DFT results

Compound  Space group  Case  observed  Functional  Cell volume per atom [Å³ per atom]
W  No. 139  -  W (Im-3m): volume 15.85 Å³/atom (diffraction)  PET-MAD-S 1.6 (machine-learned potential)  16.3
Co6Mo7  No. 166  -  -  HSE06 hybrid DFT  12.7
ZnS  P63mc  -  ZnS (8-layer polytype, P63mc): volume 19.71 Å³/atom (diffraction)  r2SCAN meta-GGA  19.5
TlY2CsTe4  No. 187  -  -  WC  35.1
PrTeCl  P4/nmm  -  -  r2SCAN meta-GGA  27.7
Al2Sr3O6  No. 139  -2.4% biaxial strain in the (100) plane  -  r2SCAN meta-GGA  12.6
In2PtGeO6  No. 146  -  -  r2SCAN+D3(BJ)  11.8
SnSr2I6  No. 166  at 1 GPa  -  HSE06+D3  42.1
U2RbKO6  No. 225  +3% uniaxial strain along [111]  -  LDA+U  15.9
Ca2Ir4InGe3  P-4m2  -1.2% uniaxial strain along [001]  -  HSE06 hybrid DFT  18.6
CH7P7S4  Pc  -  -  r2SCAN+D3(BJ)  17.8
WAs2  No. 12  +2.4% biaxial strain in the (001) plane  -  r2SCAN meta-GGA  17.6